| crystal | symmetry | case | measured | method | calculated smallest direct gap [eV] |
|---|---|---|---|---|---|
| ordered SnS1.5Se0.5 | - | 2D form | - | hybrid DFT (HSE06) | 1.927 |
| trigonal Al4Te2SeS | P3m1 | +3% biaxial strain in the (0001) plane | - | B3PW91 | 1.914 |
| monoclinic InSe | C2/m | - | InSe (layered): smallest direct gap = 1.42 eV (optical) | HSE06@PBE | 1.665 |
| tetragonal Ba2ZrTiO6 | P4/mmm | -3% uniaxial strain along [110] | - | HSEsol | 3.788 |
| trigonal ordered Ge0.375Si0.625 | P3m1 | +3.38% shear strain between [1-100] and [0001] | - | PBE0 | 1.967 |
| Hf3SnO8 | P-4m2 | - | - | r2SCAN+SOC | 3.287 |
| orthorhombic HfSe2 | Pca21 | - | HfSe2 (1T, P-3m1): smallest direct gap = 2.02 eV (reflectivity) | LAK | 1.630 |
| rhombohedral GaSc3O6 | R3 | +2% biaxial strain in the (0001) plane | - | hybrid DFT (HSE06) | 5.883 |